DFT results

Calculations on chalcostibite CuSbS2 (Pnma, No. 62) (-1.2% (100) biaxial strain) with BEEF-vdW yield a computed direct gap E_g,dir of 0.997 eV. When unstrained CuSbS2 (Pnma) is measured, the smallest direct gap is 1.6 eV (300 K, optical absorption). Calculations on NaAlS2 (C2/c) (on the lattice of InAlS2) with SCAN yield a computed energy band gap of 3.30 eV. With PBEsol, we obtain for ordered Ba3Mo0.5W0.5O6 (R-3, No. 148) a mean high-frequency relative permittivity of 4.329, a zero-frequency electronic refractive index (directional average) of 2.081 and a birefringence (n_e − n_o) of -0.067. Calculations on Li2TlNO4 (I-42m, No. 121) with r2SCAN+D3(BJ) yield a volume of 11.4 Å^3/atom. With HISS, we obtain for Ag4Al3 (Immm, No. 71) (-2% (001) biaxial strain) a DOS within ~0.2 eV of E_F of 0.205 states/eV per atom, an E(ε) − E(0) of 6.502 meV atom⁻¹ and a ⟨σ_∥⟩ (tension positive) of -3.206 GPa. Calculations on Al4N3P (Cm, No. 8) (shear strain of +1.5% between the [010] and [100] directions) with HSE06 yield a computed energy band gap of 1.20 eV. Calculations on ordered Zr0.5Ti0.5CoCuIn (P-4m2, No. 115) (+0.8% (110) biaxial strain) with r2SCAN+SOC yield a DOS within ~0.2 eV of E_F of 0.884 states/eV per atom, an E(ε) − E(0) of 0.950 meV atom⁻¹ and a ⟨σ_∥⟩ (tension positive) of 1.344 GPa. With PBEsol, we obtain for SrCu2In5 (C2/m, No. 12) (remark: without LO-TO splitting) a highest Γ-point phonon frequency of 194 cm-1. Calculations on MnTe (P6_3mc, No. 186) (in the CdTe lattice) with LDA (remark: without LO-TO splitting) yield a highest Γ-point phonon frequency of 163 cm-1. In the lab, MnTe (F-43m) shows a highest zone-centre phonon of 190 cm⁻¹ (film, 17 K, Raman scattering). Calculations on CdCN2 (R-3m, No. 166) with HSE06 yield a computed direct gap E_g,dir of 3.675 eV. With HSE03+SOC, we obtain for TaTiZnGa (I-4m2) (on the lattice of ZrTiZnGa) a DOS within ~0.2 eV of E_F of 0.552 states/eV per atom and a mean magnitude of the group velocity on the Fermi surface of 4.481 10⁵ m/s. Calculations on Mg2CdO3 (P-3m1, No. 164) (-0.8% (10-10) biaxial strain) with mBEEF yield a volume of 10.5 Å^3/atom. Calculations on ordered KGa0.5In0.5O2 (P2/m, No. 10) with MACE-MPA-0 (machine-learned potential) (remark: without LO-TO splitting) yield a highest Γ-point phonon frequency of 499 cm-1. Calculations on CaTeF6 (Fm-3m, No. 225) with PBEsol (remark: without LO-TO splitting) yield a highest Γ-point phonon frequency of 572 cm-1. With HSE06, we obtain for Cu2InAlSe4 (I-4) (-0.75% biaxial strain in the (001) plane) a unit-cell parameter a of 5.691 Å, a lattice parameter c of 11.48 Å, a crystal density of 5.223 g/cm3, a nearest-neighbor distance averaged over all atoms of 2.440 Å, a distance from indium to the closest atom in its first coordination shell of 2.595 Å and a longest In bond length in the first coordination shell of 2.595 Å. Calculations on SnPbGe4 (Imm2, No. 44) with PBEsol yield a formation energy from the elements of 0.13 eV/atom. Calculations on LiRuF6 (P312, No. 149) with LDA yield a max. atomic spin moment m_s of 1.483 μ_B. With PBEsol, we obtain for LuCuGe (P63/mmc) a computed energy band gap of 0.00 eV. Calculations on NaZnSeH (R-3m) (+1.5% biaxial strain in the (11-20) plane) with PBEsol (remark: without LO-TO splitting) yield a highest Γ-point phonon frequency of 1617 cm-1. With mBEEF, we obtain for Cd2SnSiP4 (I-4) (-1.2% biaxial strain in the (110) plane) a volume of 23.0 Å^3/atom. With r2SCAN, we obtain for ordered Mg0.25Hg0.5Zn0.25Te (R3m, No. 160) (remark: doubtful) a lattice thermal conductivity at 300 K, averaged over x, y and z of 1.152 W m-1 K-1, a κ_L perpendicular to c at 300 K of 1.391 W m-1 K-1, a lattice contribution to the c-axis thermal conductivity at 300 K of 0.674 W m-1 K-1 and a mean κ_lat of the monoisotopic crystal at T = 300 K of 1.165 W m-1 K-1. Calculations on CdGeBr4 (C2/m, No. 12) with vdW-DF2 yield a volume of 32.6 Å^3/atom. Calculations on BaPbSe2 (R-3m, No. 166) with PBEsol yield a volume of 31.8 Å^3/atom. With PBEsol, we obtain for ordered In0.5Ga0.5As0.5Sb0.5 (R3m, No. 160) a min. optical phonon freq. at Γ (imag. as negative) of 37.81 cm-1. With LDA, we obtain for hexagonal Co2Ge (P6_3/mmc, No. 194) a DOS within ~0.2 eV of E_F of 1.085 states/eV per atom. With PBEsol, we obtain for LaSc2NO2 (P-3m1) a min. optical phonon freq. at Γ (imag. as negative) of 128.8 cm-1. Calculations on AlAsGeSe (P3m1, No. 156) with optB88-vdW yield a min. optical phonon freq. at Γ (imag. as negative) of 59.43 cm-1. Calculations on Bi2O2Te (I4/mmm, No. 139) with HSE06 yield a computed energy band gap of 0.28 eV. With HSE12, we obtain for ordered Mg0.25Cd0.75O (P-43m, No. 215) a volume of 15.0 Å^3/atom. With WC, we obtain for Ti4C2GeZn (P-6m2, No. 187) a DOS within ~0.2 eV of E_F of 0.516 states/eV per atom. With HSEsol, we obtain for ZrPtSi2 (R-3m, No. 166) (remark: without LO-TO splitting) a highest Γ-point phonon frequency of 359 cm-1. With MACE-MPA-0+D3(BJ) (machine-learned potential), we obtain for H2HgNCl (Pmma, No. 51) a min. optical phonon freq. at Γ (imag. as negative) of 39.41 cm-1.